Na2Zn7Sn2As8 (space group Pm) by r2SCAN+rVV10 → magnetic moment 0.00 μB/atom
TlBaSnTaO6 (space group F-43m), (210) slab by r²SCAN → surface energy σ 1.14 J/m²
V3W13SnBi (space group I4mm) by r²SCAN → mass density 15.63 g/cm³, E_coh per atom 6.83 eV atom⁻¹, density of states at the Fermi level 0.376 per eV per atom
cadmium peroxide (CdO2) (space group Pnnm) by r2SCAN+rVV10 → shear modulus 35 GPa, modulus of elasticity 96 GPa
AuScO2 (space group P63/mmc) by r²SCAN → mass density 8.24 g/cm³, energy above the lowest-energy combination of other phases 17 meV per atom, E_coh per atom 5.71 eV atom⁻¹
Ti9W2O24 (space group C2/m) by r2SCAN+U → cell volume per atom 12.0 Å3/atom
LuHfTaN4 (space group P21/c) by r²SCAN → formation energy per atom -1.73 eV atom⁻¹
Na2CaSi3B3 (space group P63/mcm) by r²SCAN → computed VBM–CBM gap 0.00 eV
LiMgMo2N4 (space group P-3m1) by r²SCAN → formation energy per atom -0.89 eV atom⁻¹
ZrVSi (space group Pnma) by r²SCAN → maximum local magnetic moment 0.69 μ_B, magnetization 0.00 T, Fermi-level spin polarization magnitude 0.00 %, energy advantage of parallel spin alignment over the best alternative arrangement -5 meV per magnetic atom
Li3NbS4 (space group I-42m) by r2SCAN+rVV10 → cell volume per atom 21.4 Å3/atom
Li2CuAl3Ge6N12 (space group Pc) by r²SCAN → shear modulus 105 GPa, modulus of elasticity 263 GPa
NiCu4Zn (space group Cmmm) by r²SCAN → shear modulus 61 GPa, modulus of elasticity 164 GPa
lithium scandium oxide (LiScO2) (space group P63/mmc) by HSE → formation energy per atom -2.97 eV atom⁻¹
Sc4Zr5C8 (space group P-3m1) by r²SCAN → cell volume per atom 14.1 Å3/atom
YBi3O9 (space group P-31m) by HSE → computed VBM–CBM gap 1.57 eV
Sc4HfN5 (space group I4/mmm) by r²SCAN → mass density 6.25 g/cm³, energy above the lowest-energy combination of other phases 16 meV per atom, E_coh per atom 6.82 eV atom⁻¹, density of states at the Fermi level 0.13 per eV per atom
Tm4MgC2S2Br2 (space group P-3m1) by HSE (remark: 4f levels left out) → computed VBM–CBM gap 1.36 eV
CsRbAl2Te4 (space group C2/c) by r2SCAN+rVV10 → shear modulus 9 GPa, modulus of elasticity 24 GPa
Sr2IrVO6 (space group I4/m), (100) surface by r²SCAN → adsorption energy of intact CH4 (r²SCAN) -0.33 eV
Au2TiTe6 (space group P-3m1) by r2SCAN+D4 (remark: the magnetic order is undecided) → magnetic moment 0.01 μB/atom
Fe2CoB2 (space group P4/mbm), (201) slab by r²SCAN → O adsorption energy (r2SCAN) -0.92 eV
Pb2YSbO6 (space group P2/c) by r²SCAN → cell volume per atom 14.4 Å3/atom; vs lab value: Pb2YSbO6 (C2/c): volume = 14.33 Å³/atom (300 K, diffraction)
TiW2Au (space group P42/mmc), (102) slab by r²SCAN → vacuum work function 4.51 eV